When Rb₂AgYF₆ [No. 225] (at the lattice parameters of Rb₂KYF₆) is calculated with TPSS, the calculated direct band gap is 3.637 eV.
We ran SevenNet-0 (machine-learned potential) on Rb₂BaZn₂S₄ [No. 12] and found that its ΔH_f is -1.23 eV/atom.
When Hf₃Rh₅ [No. 55] is calculated with GGA-PBEsol, the ΔH_f is -0.88 eV/atom.
When HgCdSeTe [No. 156] (uniaxial strain ε = +1.2% along [11̄00]) is calculated with HSE, the calculated direct band gap is 0.177 eV.
When wurtzite LiBr (at 1.5 gigapascals) is calculated with r²SCAN, the volume per atom is 23.8 Å3/atom. In the lab, LiBr (Fm-3m) at ambient pressure shows a volume of 20.81 Å³/atom (diffraction).
When AgCdSbS₄ [No. 82] (at the lattice parameters of AgCdPS₄) is calculated with GGA-PBEsol, the average electron effective mass is 0.22 m_e.
When Au₃Cu₇ [No. 12] (uniaxial strain ε = -1.2% along [100]) is calculated with GGA-PBEsol, the volume per atom is 13.1 Å3/atom.
We ran OFR2 on WLi₆ [No. 225] (remark: doubtful: a missing or small moment may come from starting with too little spin, or none) and found that its density of states within about 0.2 eV of the Fermi energy is 1.845 states/eV per atom.
We ran SevenNet-0 (machine-learned potential) on ZrTa₂C₃ [No. 139] (uniaxial strain ε = +1.2% along [100]) and found that its volume per atom is 11.9 Å3/atom.
We ran r²SCAN+D3(BJ) on AgC₂Se₂O₆F₆ [No. 2] (remark: doubtful: two programs disagree under rev-vdW-DF2) and found that its average of the 3 shortest interatomic distances from the Se site is 1.644 Å.
We ran GGA-PBEsol on CrPt₇ [No. 225] and found that its ΔH_f is -0.10 eV/atom.
We ran r²SCAN on Zn₈SeTe₇ [No. 25] and found that its longest Zn bond length in the first coordination shell is 2.656 Å.
When Cd₅Zn₃S₇Te [No. 8] is calculated with GGA-PBEsol, the directional harmonic mean hole mass ⟨1/m_h*⟩⁻¹ is 0.347 m_e.
When InGaAl₅P₇ [No. 160] (under biaxial strain of +2% in the (0001) plane) is calculated with DFT-LDA, the calculated bandgap energy is 1.19 eV.
When LuCr2AlO6 [R3] (on the lattice of ScCr2AlO6) is calculated with r²SCAN, the net magnetization is 0.60 Bohr magnetons per atom.
When ZnIn₂GeO₆ [No. 146] (uniaxial strain ε = -2.4% along [0001]) is calculated with HSE, the volume per atom is 11.1 Å3/atom.
When CsCd₄Bi₃ [No. 123] is calculated with r²SCAN-L, the density of states within about 0.2 eV of the Fermi energy is 0.134 states/eV per atom.
We ran r²SCAN on PdGe2 [Cmce] (+1.5% uniaxial strain along [001]) and found that its longest Ge bond length in the first coordination shell is 2.670 Å and its average lateral strain is -0.487 %.
We ran GGA-PBEsol on Zr₃Ni₄Si₃Ge [No. 44] (under biaxial strain of -3% in the (001) plane) and found that its calculated bandgap energy is 0.00 eV.
When CaFeIrGe₂ [No. 119] is calculated with DFT-LDA (remark: without LO-TO splitting), the highest phonon wavenumber at q = 0 (without LO–TO splitting) is 293 cm^-1.
We ran r²SCAN on AlAsSSe₃ [No. 1] (uniaxial strain ε = +1.6% along [010]) and found that its calculated direct band gap is 1.400 eV.
When fcc Fe [Fm-3m] (-1.5% uniaxial strain along [110]) is calculated with DFT-LDA, the density of states within about 0.2 eV of the Fermi energy is 1.215 states/eV per atom, the average Fermi velocity is 3.351 10⁵ m/s, the spin polarization around the Fermi energy is -11.69 % and the highest spin moment of any atom is 2.325 μB. In the lab, unstrained Fe (γ (fcc), Fm-3m) shows an ordered moment of 0.7 μB (for Fe, approximate, metastable γ-Fe at low temperature).
We ran MACE-MPA-0 (machine-learned potential) on Mn₂RuAuSb₂ [No. 115] (remark: without LO-TO splitting) and found that its highest phonon wavenumber at q = 0 (without LO–TO splitting) is 195 cm^-1.
When Bi₂ScS₄Cl [No. 12] (at 1.5 gigapascals) is calculated with SCAN, the calculated bandgap energy is 1.93 eV.
We ran r²SCAN on VTaSe₄ [No. 13] (remark: doubtful) and found that its ΔH_f is -0.80 eV/atom.
We ran EAM (force field) on Ti₄PtAl₅ [No. 123] (remark: doubtful: it relaxed to a cell whose proportions differ from the given one's by over 8%) and found that its volume per atom is 16.9 Å3/atom.
We ran DD-RSH-CAM on SbSe₂ [No. 12] (biaxially strained by +2% in the (001) plane, cell otherwise fixed) and found that its calculated direct band gap is 1.166 eV.
When palmierite-type Ba₃Nb₂O₈ (under biaxial strain of -1% in the (0001) plane) is calculated with GGA-PBEsol, the directional harmonic mean hole mass ⟨1/m_h*⟩⁻¹ is 1.456 m_e, the strain energy E_s is 1.280 meV atom⁻¹ and the average in-plane normal stress (+ tensile, − compressive) is -0.991 GPa.
When MgMoN₂ [No. 166] (at the lattice parameters of MgTiN₂) is calculated with SevenNet-0 (machine-learned potential), the incompressibility is 290 GPa.
When C2GeSi [R3m] (-3% biaxial strain in the (0001) plane, other dimensions held) is calculated with GFN1-xTB (tight binding), the density of states within about 0.2 eV of the Fermi energy is 0.259 states/eV per atom.
We ran DFT-LDA on Zr₄NiPt₃Ge₄ [No. 6] and found that its density of states within about 0.4 eV of the Fermi energy is 0.345 states/eV per atom.
When CoPdCu [Imm2] is calculated with EAM (force field) (remark: without LO-TO splitting), the highest phonon wavenumber at q = 0 (without LO–TO splitting) is 234 cm^-1.